Calculated properties

Task: estimate the r2SCAN result for CaC2N2Se2 in C2/c (+3.6% uniaxial strain along [010]).
Answer: volume per atom 19.1 Å³/atom

Q: What does HSE06 give for Ba4GeP in P4/mmm, #123?
A: The volume per atom is 40.4 Å³/atom.

Task: estimate the HSE06 result for ordered BeHg2Te0.5Se2.5 in Cm, #8 ((001) plane strained biaxially by -3%).
Answer: volume per atom 24.4 Å³/atom

Q: What does LDA give for CdHg2Te3 in P3m1?
A: The volume per atom is 32.5 Å³/atom.

Task: estimate the PET-MAD-S 1.6 (machine-learned potential) result for BeZnSnSiP4 in I-4, #82.
Answer: volume per atom 19.5 Å³/atom

Q: What does r2SCAN give for TaMnIrAl in F-43m, #216?
A: The volume per atom is 14.0 Å³/atom.

Q: What does OFR2 give for cubic CaSiO3 perovskite in Pm-3m?
A: The volume per atom is 9.1 Å³/atom.
Experiment gives CaSiO3 (P-1) a volume of 13.23 Å³/atom (diffraction).

Task: estimate the PBEsol result for LiCa2PSe in P4/mmm, #123 ((001) plane strained biaxially by -1.5%).
Answer: volume per atom 24.8 Å³/atom

Q: What does PET-MAD-S 1.6 (machine-learned potential) give for tetragonal BaO2 in I4/mmm (-3% uniaxial strain along [100])?
A: The volume per atom is 16.3 Å³/atom.
When unstrained BaO2 (I4/mmm) is measured, the volume is 16.52 Å³/atom (diffraction).

Q: What does HSE06 give for Ca2PtGaO6 in R-3, #148 (pressure: 4 GPa)?
A: The volume per atom is 11.0 Å³/atom.

Task: estimate the r²SCAN+rVV10 result for Ag2PdS2 in Cmc21.
Answer: volume per atom 18.1 Å³/atom

Q: What does AM05 give for LiAgO2 in C2/c, #15?
A: The volume per atom is 11.8 Å³/atom.

Q: What does SCAN give for MgYSc2O in P4/mmm, #123?
A: The volume per atom is 19.5 Å³/atom.

Task: estimate the PBEsol result for ordered Ga0.5Al0.5N in R-3m, #166 (pressure: 8 GPa).
Answer: volume per atom 8.6 Å³/atom

Q: What does optB88-vdW give for KAuI2 in C2/m (remark: doubtful: it relaxed to a cell whose proportions differ from the given one's by over 8%)?
A: The volume per atom is 52.1 Å³/atom.

Task: estimate the MACE-MPA-0 (machine-learned potential) result for B3AlP2Sb2 in P3m1.
Answer: volume per atom 17.6 Å³/atom

Q: What does PET-MAD-S 1.6 (machine-learned potential) give for ScPdAu in I4mm, #107?
A: The volume per atom is 17.6 Å³/atom.

Q: What does PBEsol give for HfSnS2 in R-3m, #166?
A: The volume per atom is 22.7 Å³/atom.

Q: What does PET-OMat-S+D3(BJ) (machine-learned potential) give for ceria (CeO2) ((001) plane strained biaxially by -1%)?
A: The volume per atom is 13.2 Å³/atom.
In experiments on unstrained CeO2 (Fm-3m), the volume is 13.20 Å³/atom (diffraction).

Q: What does PBEsol give for In2Al4P3As3 in P3m1?
A: The volume per atom is 23.2 Å³/atom.

Q: What does PBEsol give for M-yttrium tantalate in C2/c, #15 (pressure: 3 GPa)?
A: The volume per atom is 11.9 Å³/atom.
Measurements on YTaO4 (P2/c) at ambient pressure find a volume of 12.22 Å³/atom (diffraction).

Task: estimate the LDA result for CaGeTe2 in R-3m, #166 (pressure: 4 GPa).
Answer: volume per atom 26.0 Å³/atom

Task: estimate the PBEsol result for KAlSeTe in I212121, #24.
Answer: volume per atom 31.8 Å³/atom

Task: estimate the SevenNet-l3i5 (machine-learned potential) result for HfCuGe in P4/nmm, #129.
Answer: volume per atom 16.2 Å³/atom

Q: What does Stillinger-Weber (force field) give for ordered Hg0.25Zn0.75S in Amm2, #38?
A: The volume per atom is 21.2 Å³/atom.

Task: estimate the mBEEF result for HfNbIn in I4mm.
Answer: volume per atom 20.0 Å³/atom

Task: estimate the SOGGA result for SrCaCdAsP in Cmc21.
Answer: volume per atom 24.7 Å³/atom

Task: estimate the MS2 result for InGa3Sb4 in P-4m2.
Answer: volume per atom 29.9 Å³/atom

Q: What does r2SCAN give for TaPtAl in F-43m, #216?
A: The volume per atom is 18.3 Å³/atom.

Task: estimate the vdW-DF2 result for Au2AgZn in P4/mmm, #123 (pressure: 6 GPa).
Answer: volume per atom 17.9 Å³/atom

Task: estimate the N12-SX result for cristobalite-type AlPO4 in I-4 (+2.25% uniaxial strain along [100]).
Answer: volume per atom 17.2 Å³/atom
Experiment gives unstrained AlPO4 (P3221) a volume of 12.88 Å³/atom (298 K, diffraction).

Q: What does LDA give for CuGa4AlTe8 in P-42m?
A: The volume per atom is 28.3 Å³/atom.